DFT results

crystal & space group & system & experiment & functional & remark & result \\
\hline
D03 Fe3Ge & - & - & Fe3Ge (Pm-3m): ordered moment = 2.2 μB (for Fe, magnetization and Mossbauer spectroscopy) & HLE17 & - & density of states within about 0.4 eV of the Fermi energy 0.845 states/eV per atom; spin polarization around the Fermi energy -60.05 %; maximum spin magnetic moment on a single atom 2.613 μ_B \\
Ta2GaC & R3m & - & - & DFT (r2SCAN) & - & density of states within about 0.4 eV of the Fermi energy 0.298 states/eV per atom \\
LaAuCuGa2 & P4/nmm & - & - & DFT (r2SCAN) & - & density of states within about 0.4 eV of the Fermi energy 0.500 states/eV per atom \\
MoIrCo2 & Amm2, No. 38 & - & - & TASK & doubtful & density of states within about 0.4 eV of the Fermi energy 0.742 states/eV per atom; spin polarization around the Fermi energy -22.79 %; maximum spin magnetic moment on a single atom 1.512 μ_B \\
MgZrCo2Ni2 & P-4m2 & 2 + 2 superlattice & - & rVV10 & - & density of states within about 0.4 eV of the Fermi energy 1.001 states/eV per atom; spin polarization around the Fermi energy -27.33 %; maximum spin magnetic moment on a single atom 0.900 μ_B; magnetocrystalline anisotropy K per atom (K > 0 for an easy axis) -0.042 meV atom⁻¹; K_MCA (> 0 for an easy axis) -0.501 MJ/m³; M_orb for the most magnetic atomic species 0.064 μ_B \\
NbMoNi6 & P-6m2, No. 187 & superlattice with 1/1 periodicity & - & r2SCAN+rVV10 & - & density of states within about 0.4 eV of the Fermi energy 0.747 states/eV per atom \\
Mg2LiY & P4/mmm, No. 123 & superlattice with 2/2 periodicity & - & DFT-PBEsol & - & density of states within about 0.4 eV of the Fermi energy 0.718 states/eV per atom \\
TaRuGe & Pnma, No. 62 & - & - & optB86b-vdW & - & density of states within about 0.4 eV of the Fermi energy 0.613 states/eV per atom \\
YPtSiGe & Amm2, No. 38 & superlattice with 1/1 periodicity & - & DFT-PBEsol & - & density of states within about 0.4 eV of the Fermi energy 0.328 states/eV per atom \\
MoMnFeGa & F-43m, No. 216 & - & - & WC & - & density of states within about 0.4 eV of the Fermi energy 0.612 states/eV per atom \\
CMo2 & P-3m1, No. 164 & - & - & hybrid DFT (HSE06) & - & density of states within about 0.4 eV of the Fermi energy 0.414 states/eV per atom \\
LaCuZn2Si & Imm2, No. 44 & - & - & rev-vdW-DF2 & - & density of states within about 0.4 eV of the Fermi energy 0.398 states/eV per atom \\
W4RuRhAg2 & Pmma, No. 51 & superlattice with 2/2 periodicity & - & rVV10 & - & density of states within about 0.4 eV of the Fermi energy 0.756 states/eV per atom \\
Mo3Ir & Pm-3n & - & - & hybrid DFT (HSE06) & - & density of states within about 0.4 eV of the Fermi energy 0.900 states/eV per atom \\
Pt2Pd2SiGe & P4mm, No. 99 & superlattice with 1/1 periodicity & - & SCAN & - & density of states within about 0.4 eV of the Fermi energy 0.207 states/eV per atom \\
NbPt2 & Immm, No. 71 & - & - & rMS-RPBEl & - & density of states within about 0.4 eV of the Fermi energy 0.544 states/eV per atom \\